Measurements on CsCdInTe3 (C2/c) find a band gap of 1.78 eV (monoclinic).
Task: estimate the G0W0 from r²SCAN result for CsCdInTe₃ in C2/c (geometry from r2SCAN plus rVV10 nonlocal correlation).
Answer: calculated E_g^dir 2.59 eV

Experiment gives Tl3AsSe3 (R3m) a = 9.87, c = 7.094 Å (single crystal).
Q: What does DFT-r2SCAN give for Tl₃AsSe₃ (thallium arsenic selenide) in R3m?
A: The unit-cell edge length a is 10.081 Å and the unit-cell edge length c is 7.191 Å.

Measurements on EuTe (Fm-3m) find a static permittivity of 8.23.
Q: What does B3LYP give for rock salt europium monotelluride?
A: The low-frequency dielectric constant is 13.1.

Q: What does r²SCAN+rVV10 give for hedenbergite (CaFeSi₂O₆)?
A: The cohesive energy is 6.24 eV/atom.

Task: estimate the optB88-vdW result for CaFe2O4-type strontium indium oxide.
Answer: heat of formation -2.21 eV/atom

Task: estimate the revPBE result for Ca₂ZnSi₂O₇ in P4̄2₁m.
Answer: optical dielectric constant 3.00

Experimentally, Tl6SI4 (P4/mnc) has a band gap of 2.1 eV.
Task: estimate the G0W0 from r²SCAN result for Tl₆SI₄ in P4/mnc (geometry from r2SCAN plus rVV10 nonlocal correlation).
Answer: calculated E_g^dir 2.61 eV

Experimentally, OsSb2 (Pnnm) has a formation enthalpy of -22.2 kJ/mol (powder, high-temperature direct synthesis calorimetry).
Q: What does r²SCAN0 give for OsSb2 in Pnnm?
A: The heat of formation is -0.24 eV/atom.

In the lab, BiO(IO3) (Pca21) shows a volume of 14.96 Å³/atom (296 K, diffraction).
Task: estimate the DFT-r2SCAN result for BiO(IO₃) (bismuthyl iodate) in Pca2₁.
Answer: cell volume per atom 15.1 Å^3/atom

Experiment gives Ba2ZnWO6 (Fm-3m) a static permittivity of 29.1 (ceramic, at 6.8 GHz, sintered at 1330 C).
Q: What does DFT-HSE06 give for cubic double perovskite barium zinc tungstate?
A: The low-frequency dielectric constant is 36.5.

Q: What does B3LYP give for Rb2AgVS4 in Fddd?
A: The heat of formation is -1.17 eV/atom.

Experimentally, MnO (Fm-3m) has a highest zone-centre phonon of 262.1 cm⁻¹ (rock salt, paramagnetic, 300 K, inelastic neutron scattering).
Q: What does r²SCAN+D4 give for rock salt manganous oxide in Fm3̄m (remark: without LO-TO splitting)?
A: The highest Γ-point phonon frequency is 239 cm-1.

Task: estimate the r²SCAN+rVV10 result for YCu₂ in Imma.
Answer: stiffness matrix element C33 127 GPa, stiffness matrix element C44 12.6 GPa and stiffness matrix element C66 12.6 GPa

When FeGe2 (I4/mcm) is measured, the ordered moment is 1 μB (for Fe, 4.2 K, approximate).
Task: estimate the rev-vdW-DF2 result for FeGe₂ (iron digermanide) in I4/mcm.
Answer: site-resolved spin magnetic moment of Fe 1.36 Bohr magnetons

Experimentally, HgGa2S4 (I-4) has a = 5.507, c = 10.23 Å (tetragonal).
Q: What does r²SCAN-L give for defect chalcopyrite mercury gallium sulfide in I4̄?
A: The unit-cell edge length a is 5.613 Å and the unit-cell edge length c is 10.252 Å.

In the lab, CsAg5Te3 (P42/mnm) shows a volume of 27.51 Å³/atom (diffraction).
Task: estimate the vdW-DF3-opt2 result for CsAg₅Te₃ in P4₂/mnm.
Answer: cell volume per atom 26.9 Å^3/atom

In the lab, AlO(OH) (Pmn21) shows a bulk modulus of 152 GPa (powder, static compression).
Task: estimate the SCAN result for δ-aluminium oxide hydroxide in Pmn2₁.
Answer: compression modulus 182 GPa

In experiments on BiVO4 (Pbcn), the volume is 13.51 Å³/atom (diffraction).
Task: estimate the RPBE result for tetragonal scheelite bismuth vanadium tetraoxide.
Answer: cell volume per atom 13.5 Å^3/atom

Measurements on Ba2NiWO6 (Fm-3m) find a volume of 13.11 Å³/atom (diffraction).
Task: estimate the HSEsol result for double perovskite barium nickel tungstate.
Answer: cell volume per atom 12.7 Å^3/atom

Experiment gives CsGdCdSe3 (Cmcm) a band gap of 2.6 eV (single crystal, (010) face).
Task: estimate the vdW-DF2 result for CsGdCdSe₃ in Cmcm.
Answer: calculated VBM–CBM gap 1.10 eV

When Ag2Nb(S2)(P2S6) (Pnma) is measured, the volume is 20.92 Å³/atom (diffraction).
Q: What does rVV10 give for Ag2Nb(S2)(P2S6) in Pnma?
A: The cell volume per atom is 21.8 Å^3/atom.

Measurements on Na3PS4 (P-421c) find a band gap of 4.05 eV (powder, UV-vis diffuse reflectance).
Q: What does SCAN give for tetragonal sodium tetrathiophosphate?
A: The calculated E_g^dir is 2.68 eV.

Experimentally, WO3 (P21/c) has a band gap of 2.8 eV (approximate).
Q: What does G0W0 from r²SCAN give for monoclinic tungstia in P2₁/c (at the r2SCAN geometry)?
A: The calculated VBM–CBM gap is 3.20 eV.

In the lab, Cu2CdGeS4 (Pmn21) shows a band gap of 2.05 eV (orthorhombic).
Q: What does DFT-HSE06 give for wurtzite-stannite Cu2CdGeS4 in Pmn21?
A: The calculated E_g^dir is 1.72 eV.